First-principles data

WC predicts that the cesium strontium bromide (001) surface [Pnma, no. 62] (4.0 Å thick) (remark: doubtful: it includes the strain energy of another functional's geometry) has a surface energy of 0.26 J/m2.
MACE-MPA-0 (machine-learned potential) predicts that Ba2ZrTaO6 [Fm-3m, no. 225] has a shear modulus (Hill average) of 75.04 GPa, a Young's modulus (Hill average) of 192.5 GPa, a highest zone-centre vibration of the computed cell of 637.5 cm⁻¹, an energy of mixing from BaZrO3 and BaTaO3 in the Pm-3m structure of -6.159 meV/atom, a Poisson's ratio (Hill average) of 0.282 and a longitudinal speed of sound in a polycrystal of 5.850 km/s.
DFT-LDA gives the Si3C2Ge (100) surface [Imm2, no. 44] (9.6 Å thick) an electron affinity of 4.94 eV.
r²SCAN+rVV10 gives ScNbN2O [Cmmm, no. 65] (remark: doubtful: it includes the strain energy of another functional's geometry) a formation energy of -1.98 eV/atom.
DFT (PBEsol) predicts that a neutral Ti monovacancy in TiAl3O6 [R3, no. 146] (40-atom supercell, elemental reference states) has a formation energy of 1.02 eV.
MACE-MPA-0 (machine-learned potential) gives HfW [Cmmm, no. 65] a volume of 18.5 Å³/atom.
DFT-LDA gives Cu3Au-type Cu3Pt (remark: doubtful: it includes the strain energy of another functional's geometry) a formation energy of -0.05 eV/atom. When it is measured, the formation enthalpy is -43.19 kJ/mol (powder, direct synthesis calorimetry).
DFT (PBEsol) gives a (100) film of WMoSi4 (about 8 Å thick ({001} on the underlying tetragonal axes), with Al for the outermost Si) a work function of 3.34 eV.
GLLB-SC gives the SrAlGeH (11-20) surface [P3m1, no. 156] (8.5 Å thick) a calculated smallest direct gap of 1.675 eV.
rSCAN gives Cd4TeSe3 [P-43m, no. 215] (remark: doubtful: it includes the strain energy of another functional's geometry) a formation energy of -0.68 eV/atom.
DFT (PBE) predicts that LaScAlGaO6 [R3, no. 146] has a calculated band gap of 4.65 eV.
r2SCAN meta-GGA predicts that a 2D sheet of MoSTe [R3m, no. 160] (2L) (remark: doubtful) has a work function of 6.00 eV.
DFT-LDA gives a N substitutional on O (3-fold site) in Rb2Al2As2O7 [Imm2, no. 44] (14.3% N substitution) (remark: doubtful: differences from other cells or methods may come from unequal k-meshes, smearings or other settings) a largest spin moment on one atom of 0.282 μB.
DFT (PBEsol) predicts that AgCuSn [I4/mmm, no. 139] has a formation energy of 0.01 eV/atom.
PET-OMat-S (machine-learned potential) gives Fe3CoNi4 [Pm, no. 6] a volume of 10.6 Å³/atom.
DFT-LDA predicts that the In2PAs (11-20) surface [P3m1, no. 156] (8.4 Å thick) has an electron affinity of 4.10 eV.
DFT-LDA predicts that the Hg3S2Te (11-20) surface [P3m1, no. 156] (8.5 Å thick) has an ionization potential of 5.39 eV.
optB88-vdW gives an In substitutional on Cd in CdHgZnTe3 [P3m1, no. 156] (sublattice concentration 1/4) a calculated gap between filled and empty levels of 0.000 eV.
DFT-LDA gives the chalcopyrite MgSnAs2 (110) surface [I-42d, no. 122] (6.5 Å thick) (remark: doubtful: it includes the strain energy of another functional's geometry) a surface energy of 0.74 J/m2.
AM05 gives a Ru substitutional on Co in CoNiSi4 [P4/mmm, no. 123] (sublattice concentration 1/4) a density of states within about 0.4 eV of the Fermi level of 0.236 states/eV per atom.
WC predicts that the hafnium titanate (100) surface [I-4m2, no. 119] (7.8 Å thick) has an electron affinity of 3.77 eV.
DFT (PBE) predicts that In substituting for Sn (site 3 of 5) in Sn5Si9 [Cm] (1 in 15) has a lattice constant a of 7.208 Å, a lattice constant b of 4.160 Å, a lattice constant c of 24.06 Å, a mean distance from the doped site to its 4 nearest neighbours of 2.633 Å and a change in volume per atom of -0.105 %.
DFT-LDA gives an Al substitutional on Co (site 2 of 2) in Co3Ni2Si10 [C2/m, no. 12] (sublattice concentration 1/6) (remark: doubtful: it includes the strain energy of another functional's geometry) a substitution energy of 3.50 eV.
DFT (PBEsol) gives a neutral Hf monovacancy in hafnium(III) nitride [P6_3/mmc, no. 194] (+1% biaxial strain in the (0001) plane, 36-atom supercell) a density of states within about 0.4 eV of the Fermi level of 0.239 states/eV per atom.